Computed values

indium oxyfluoride in Fddd; PET-OMat-S (machine-learned potential) (remark: without LO-TO splitting); highest-frequency Γ mode without LO–TO splitting: 572 cm-1
Mg3SeTe2 in P3m1, +1% biaxial strain in the (0001) plane, other dimensions held; PBEsol (remark: without LO-TO splitting); highest-frequency Γ mode without LO–TO splitting: 294 cm-1
Cs2K3AgO2Te in P-4m2; PBEsol (remark: without LO-TO splitting); highest-frequency Γ mode without LO–TO splitting: 524 cm-1
molybdenum sulfide selenide in P-3m1, (0001)-plane biaxial strain: +3.6%, cell clamped out of plane; PBE+D3(BJ) (remark: without LO-TO splitting); highest-frequency Γ mode without LO–TO splitting: 423 cm-1; vs experiment: MoSeS (Janus 2H-type monolayer, P3m1): highest zone-centre phonon = 444 cm⁻¹ (monolayer, 10 K, Raman)
IrSe2 in Pa-3; PBE (remark: without LO-TO splitting); highest-frequency Γ mode without LO–TO splitting: 225 cm-1
Co2ZrSi2 in I4/mmm, uniaxial strain ∥ [110]: -2.25%, transverse dimensions constant; PBEsol (remark: without LO-TO splitting); highest-frequency Γ mode without LO–TO splitting: 529 cm-1
zinc blende indium(III) nitride; PET-OMat-S+D3(BJ) (machine-learned potential) (remark: without LO-TO splitting); highest-frequency Γ mode without LO–TO splitting: 448 cm-1; vs experiment: InN (F-43m): highest zone-centre phonon = 457 cm⁻¹ (film, Raman scattering)
TiSe in P63/mmc, +1.2% biaxial strain in the (0001) plane; SevenNet-l3i5 (machine-learned potential) (remark: without LO-TO splitting); highest-frequency Γ mode without LO–TO splitting: 195 cm-1
vacancy-ordered double perovskite rubidium hexachlorostannate in Fm-3m, uniaxial strain ∥ [110]: +3%, transverse dimensions constant; r2SCAN (remark: without LO-TO splitting); highest-frequency Γ mode without LO–TO splitting: 305 cm-1; vs experiment: unstrained Rb2SnCl6 (Fm-3m): highest zone-centre phonon = 318.2 cm⁻¹ (single crystal, 295 K, Raman)
Zn2TaNb3Ge4Sb2 in I4mm; SevenNet-l3i5 (machine-learned potential) (remark: without LO-TO splitting); highest-frequency Γ mode without LO–TO splitting: 296 cm-1
wurtzite AlSb in P63mc; vdW-DF-C09 (remark: without LO-TO splitting); highest-frequency Γ mode without LO–TO splitting: 324 cm-1; vs experiment: AlSb (F-43m): highest zone-centre phonon = 319 cm⁻¹ (infrared reststrahlen reflectivity)
Nb4GeC3 in P-43m; WC (remark: without LO-TO splitting); highest-frequency Γ mode without LO–TO splitting: 655 cm-1
hcp elemental silver in P6_3/mmc, -2.4% equibiaxial strain in (0001); GFN1-xTB (tight binding) (remark: without LO-TO splitting); highest-frequency Γ mode without LO–TO splitting: 152 cm-1
GaBN2 in R3m, under 5 GPa; PET-OMat-S (machine-learned potential) (remark: without LO-TO splitting); highest-frequency Γ mode without LO–TO splitting: 1070 cm-1
PtNi2Si6 in P-3m1; SevenNet-0 (machine-learned potential) (remark: without LO-TO splitting); highest-frequency Γ mode without LO–TO splitting: 362 cm-1
1T-TiSe2 in P-3m1, at 3 GPa; optB88-vdW (remark: without LO-TO splitting); highest-frequency Γ mode without LO–TO splitting: 302 cm-1
ordered Ta0.4Nb0.6N in P-6m2, -1.5% equibiaxial strain in (0001); PET-OMat-S (machine-learned potential) (remark: without LO-TO splitting); highest-frequency Γ mode without LO–TO splitting: 659 cm-1
Al2CS in R3m, +0.5% axial strain in the [1-100] direction; PET-OMAD-S (machine-learned potential) (remark: without LO-TO splitting); highest-frequency Γ mode without LO–TO splitting: 726 cm-1
Sr2RuPbO6 in P4/mmm; MACE-MPA-0 (machine-learned potential) (remark: without LO-TO splitting); highest-frequency Γ mode without LO–TO splitting: 725 cm-1
NaTe2O6 in Fd-3m; PBE (remark: without LO-TO splitting); highest-frequency Γ mode without LO–TO splitting: 560 cm-1
NbMo3N4 in P2/m; PET-MAD-S 1.6 (machine-learned potential) (remark: without LO-TO splitting); highest-frequency Γ mode without LO–TO splitting: 559 cm-1
SnSiGe in Cm, -0.8% equibiaxial strain in (100); PBE (remark: without LO-TO splitting); highest-frequency Γ mode without LO–TO splitting: 381 cm-1
Pd2AgBi in Fm-3m; PBE (remark: without LO-TO splitting); highest-frequency Γ mode without LO–TO splitting: 130 cm-1
ordered Cd0.5Zn0.5O in P4/mmm, in the MgZnO2 lattice; MACE-MPA-0 (machine-learned potential) (remark: without LO-TO splitting); highest-frequency Γ mode without LO–TO splitting: 642 cm-1